DFT results

Compound, Space group, Functional, Width of each of the two Ce³⁺ emission bands at room temperature [meV]
BaSrLaAlO5, No. 46, a calculation of Ce³⁺'s light (PBEsol ΔSCF and a learned potential's force constants), 236